First-principles data

- rock-salt zirconium mononitride, neutral C interstitial, 32-site supercell, μ_Zr at the Zr-rich limit: PET-OMat-S (machine-learned potential) E_form 4.15 eV
- ordered CaTe0.25Se0.75 (space group Pm-3m, #221): PET-MAD-S 1.6 (machine-learned potential) Θ_D (elastic) 315.5 K
- ordered Ga0.5Al0.5N (space group Pmn21, #31), (100) slab, film thickness 7.9 Å: HSE06@PBE electron affinity 3.25 eV
- metallic lithium (space group Fm-3m, #225): DFT (PBE) volume 19.7 Å^3/atom; vs experiment: volume = 21.35 Å³/atom (diffraction)
- K2NaAlF6 (space group Fm-3m): r2SCAN meta-GGA volume 13.2 Å^3/atom; vs experiment: volume = 13.36 Å³/atom (diffraction)
- Co2ZrSi2 (space group Fmmm, #69): DFT (PBE) computed band gap E_g 0.00 eV
- zinc-blende CdTe (space group F-43m), Bi substituting for Te, 1 in 16: r2SCAN meta-GGA computed largest eigenvalue gap in the neighborhood of the Fermi level 0.822 eV, computed ε(lowest unoccupied) − ε(highest occupied) 0.000 eV; vs experiment: undoped CdTe (F-43m): band gap = 1.5 eV (bulk)
- GaAl2P3 (space group C222, #21), neutral Ga vacancy defect, 24-atom simulation cell, with respect to the elemental phases: SCAN (remark: doubtful: it includes the strain energy of another functional's geometry) E_form 4.73 eV
- Sc5AlN6 (space group C2/m, #12), In incorporated on the Sc sublattice (site 1 of 3), 1 of 10 replaced: r2SCAN meta-GGA unit-cell parameter a 16.36 Å, b-axis length 3.151 Å, cell parameter along the c axis 5.458 Å, mean dopant-site bond length (CN = 6) 2.284 Å, volumetric strain based on volume per atom 0.933 %
- tungsten mononitride (space group P63/mmc, #194), (10-10) slab, film thickness 7.3 Å: DFT (PBEsol) avg. NN distance r_NN 2.113 Å, film thickness (nucleus to nucleus) 6.207 Å, shortest interatomic contact 2.098 Å
- yttrium monoaluminate (space group R-3c, #167), (11-20) slab, film thickness 5.3 Å: DFT (PBE) avg. NN distance r_NN 1.930 Å, film thickness (nucleus to nucleus) 4.490 Å, shortest interatomic contact 1.817 Å
- Pd4Ni2Ge3 (space group Amm2, #38): SCAN (remark: doubtful: it includes the strain energy of another functional's geometry) enthalpy of formation -0.51 eV per atom
- La3Al11 (space group Immm, #71), Zn incorporated on the Al sublattice (10-fold site), 4.55% Zn-doped: PBE+D3(BJ) electronic DOS in a window of about ±0.4 eV centered on the Fermi energy 0.312 states/eV per atom
- AlGaMgO4 (space group R3m, #160), (11-20) slab, film thickness 7.9 Å: DFT (PBEsol) electron affinity 3.31 eV
- CoAl, (110) film, about 8 Å thick: DFT (PBE) WF 4.80 eV
- ordered Hg0.75Mg0.25S0.75Se0.25 (space group Pm, #6): DFT-LDA volume 25.0 Å^3/atom
- IrCu6Al (space group R-3m): DFT-LDA unit-cell parameter a 4.042 Å, cell parameter along the c axis 19.96 Å
- A15 Zr3Sn (space group Pm-3n), W substituting for Zr, 1 in 24: DFT (PBEsol) energy of substitution 1.32 eV
- rhombohedral elemental antimony (space group R-3m, #166), (10-11) slab, film thickness 10.8 Å: DFT (PBEsol) (remark: doubtful) electronic DOS in a window of about ±0.2 eV centered on the Fermi energy 0.145 states/eV per atom
- ordered Si0.5Ge0.5 (space group P1, #1), neutral Ge vacancy defect (site 6 of 6), calculated in a cell of 36 atoms: DFT (PBE) avg. 1NN radial relaxation around the defect (+ outward, − inward) -0.292 Å, largest displacement of a host atom 0.466 Å
- platinum(IV) sulfide, freestanding sheet: DFT (PBEsol) ionisation energy 6.35 eV
- YSc2InN4 (space group I-4m2, #119), Se incorporated on the N sublattice (next to 1 In, 3 Sc and 2 Y), 1 of 16 replaced: PET-OMat-S (machine-learned potential) energy of substitution 2.51 eV
- ScHgGaO4 (space group R3m, #160), (11-20) slab, film thickness 6.7 Å: DFT (PBEsol) electron affinity 4.67 eV
- SnSi2Ge3 (space group P3m1), Fe substituting for Sn, 1 in 4: DFT (PBEsol) energy of substitution 1.18 eV